Calculated properties

HSE06 hybrid DFT gives ordered Cs$_{0.5}$Na$_{0.5}$MgAs$_{0.5}$P$_{0.5}$ (#44) a calculated bandgap energy of 1.59 eV.
HSEsol predicts that ordered CuGa$_{0.5}$Al$_{0.5}$O$_2$ (#164) (external pressure of 4 GPa) has a calculated bandgap energy of 2.94 eV. Experiment gives CuGa0.5Al0.5O2 (alloy, R-3m) at ambient pressure a band gap of 2.84 eV (optical absorption).
evGW0@r²SCAN gives Ba4PbO5 (I4) a calculated bandgap energy of 3.54 eV.
HSE06 hybrid DFT predicts that ordered EuFe$_2$As$_{0.5}$P$_{1.5}$ (#38) (lattice fixed to that of Eu$_2$Pd$_4$AsP$_3$) has a calculated bandgap energy of 0.00 eV.
HSE06 hybrid DFT gives LuBiO$_3$ (#148) (external pressure of 4 GPa) a calculated bandgap energy of 3.62 eV.
HSEsol predicts that BaSr2S3 (Immm) has a calculated bandgap energy of 2.56 eV.
PBE0@PBE predicts that vacancy-ordered double perovskite rubidium hexabromostannate (+2.25% (001) biaxial strain) has a calculated bandgap energy of 3.05 eV.
DD-RSH-CAM predicts that ordered GaSe$_{0.75}$S$_{1.25}$ (#1) has a calculated bandgap energy of 2.19 eV.
r²SCAN+rVV10 predicts that CaTlI$_3$ (#11) has a calculated bandgap energy of 3.48 eV.
HSE06 hybrid DFT predicts that CuZr$_2$N (#160) has a calculated bandgap energy of 0.00 eV.
HSE12s predicts that Y3CuZn2 (P-3m1) has a calculated bandgap energy of 0.00 eV.
evGW0@PBEsol gives ordered In$_{0.25}$Ga$_{0.5}$Al$_{0.25}$As (#25) (lattice fixed to that of InGa$_2$AlP$_4$) a calculated bandgap energy of 1.56 eV.
HSE06 hybrid DFT gives CaC2-type barium peroxide (ε_[110] = +1.5%, uniaxial) a calculated bandgap energy of 3.76 eV.
GGA-PBEsol gives NiGeO3 (R-3) a calculated bandgap energy of 0.99 eV.
r²SCANh predicts that ScAgS$_2$ (#5) has a calculated bandgap energy of 1.87 eV.
r²SCAN+SOC gives BaLa$_3$Al$_8$ (#156) a calculated bandgap energy of 0.00 eV.